PBE+D3(BJ) predicts that Se2Ta [#194] (+1.5% equibiaxial strain in (0001), other strain components zero) has a lowest zone-centre optic mode frequency (negative when imaginary) of 17.75 cm⁻¹.
SCAN gives BrCl2K3 [#164] ((0001) biaxial strain, ε = -1%) an effective mass of electrons of 0.39 mₑ.
GGA-PBE predicts that cubic Br6Rb2Sn has a calculated energy band gap of 1.3 eV.
PBE+D3(BJ) predicts that ReS2Se2Ti [#187] (-2.25% equibiaxial strain in (0001), other strain components zero) (remark: doubtful) has a largest local spin magnetic moment μ_spin of 0.184 μ_B.
GGA-PBE gives LaLuO6Ti2 [#123] an average volume per atom of 12 A^3/atom.
LAK gives AlInN4Sc2 [#65] (+1% strain applied along the [100] axis) a calculated lowest direct bandgap of 1.545 eV.
PET-MAD-S 1.6 (machine-learned potential) predicts that GeO8SiSn2 [#10] ((001) biaxial strain, ε = +0.75%) has an average volume per atom of 10 A^3/atom.
GGA-PBE gives IrNiC [Fdd2] a magnetization M of 0.0 μ_B/atom.
LDA (VWN) predicts that C4Ta3V [#12] (C2/m ordering) has a density of electronic states g(E) within roughly 0.4 eV on either side of the Fermi level of 0.400 states/eV per atom.
GGA-PBE gives O6Sn2TiZr [#25] (uniaxial [001] strain of +3%, laterally clamped) an effective mass of electrons of 0.35 mₑ.
GGA-PBEsol gives NbWO5 [Pmmm] (remark: doubtful) an average volume per atom of 13 A^3/atom.
GGA-PBEsol predicts that an ultrathin sheet of O6ReW (same cell size and shape as WMoO6) (remark: doubtful) has a work function Φ of 5.9 eV.
HSE06@PBE predicts that Na2NbO6Ta [#38] has a calculated energy band gap of 5.8 eV.
rSCAN predicts that GeS3SeSn [#1] ((001) biaxial strain, ε = +3%) has an average volume per atom of 28 A^3/atom.
SevenNet-0 (machine-learned potential) gives MoV2WZr2 [#12] a GH of 19.55 GPa and an isotropic Young's modulus in the Voigt–Reuss–Hill (VRH) scheme of 56.49 GPa.
GFN1-xTB (tight binding) gives Bi8InLiTe14 [#10] (-4.5% strain applied along the [010] axis) an average volume per atom of 29 A^3/atom.
DFT-LDA predicts that InMn6Sn [#187] (remark: not the ground state) has a magnetization M of 1.1 μ_B/atom.
GGA-PBEsol predicts that baddeleyite O2Ti ((100) biaxial strain, ε = +2%) has a strain energy Es of 8.987 meV/atom and an average of the two in-plane principal stresses (tension taken as positive) of 7.327 GPa.
GGA-PBEsol gives ordered Sc0.6Ga0.4N [#139] (+3% equibiaxial strain in (100), other strain components zero) (remark: doubtful: the gap is so narrow that the bands may be crossed or inverted) a calculated energy band gap of 0.1 eV.
GW (G0W0 from PBE) predicts that AlP2Sb [#8] has a calculated energy band gap of 0.7 eV.
r2SCAN+rVV10 predicts that Al2InN3 [#36] (-0.75% strain applied along the [001] axis) has a directional harmonic mean hole mass ⟨1/mh*⟩⁻¹ of 0.768 mₑ.
GGA-PBE predicts that PbSiSn2 [#25] has a formation energy per atom of 0.2 eV/atom.
r2SCAN+rVV10 gives Cs2CaH2Cl2 [P4/mmm] an effective mass of electrons of 1.19 mₑ.
SevenNet-l3i5 (machine-learned potential) gives cubic ClNaO3 an average volume per atom of 15 A^3/atom. When it is measured, the volume is 14.12 Å³/atom (diffraction).
GGA-PBE predicts that Ta [Im-3m] has a density of electronic states g(E) within roughly 0.2 eV on either side of the Fermi level of 1.354 states/eV per atom and an avg. Fermi velocity vF of 5.860 10⁵ m/s.
GGA-PBE predicts that Ge2Se3Sn [#12] ((010) biaxial strain, ε = +0.75%) has an average volume per atom of 25 A^3/atom.
GGA-PBEsol gives Cd2Os2O7 [Fd-3m] (-3% uniaxial strain along [111]) a density of electronic states g(E) within roughly 0.4 eV on either side of the Fermi level of 0.557 states/eV per atom, a strain energy Es of 8.792 meV/atom and a σ_uniaxial (tensile > 0) of -7.518 GPa.
HSE03 gives Ruddlesden-Popper Ba3S7Zr2 [#139] a calculated lowest direct bandgap of 1.423 eV. As measured, Ba3S7Zr2 (P42/mnm) has a band gap of 1.28 eV (single crystal, 295 K, photoluminescence peak).
PBEsol0 gives AsGa3Sb2 [#119] (+1.2% strain applied along the [001] axis) a calculated lowest direct bandgap of 1.257 eV.
GGA-PBE gives Ruddlesden-Popper O4SnSr2 [#139] ((001) biaxial strain, ε = -1.5%) a strain perpendicular to the (001) plane of 0.998 %.
PW91 gives cubic CsCdCl3 [Pm-3m] a GH of 14.25 GPa, an isotropic Young's modulus in the Voigt–Reuss–Hill (VRH) scheme of 36.97 GPa, a C11 of 53.77 GPa, a C12 of 18.76 GPa and a C44 of 12.41 GPa.
PET-MAD-S 1.6 (machine-learned potential) predicts that ordered Al0.75Ga0.25Bi [#215] ((001) biaxial strain, ε = +0.5%) has a strain energy Es of 0.249 meV/atom and an average of the two in-plane principal stresses (tension taken as positive) of 0.280 GPa.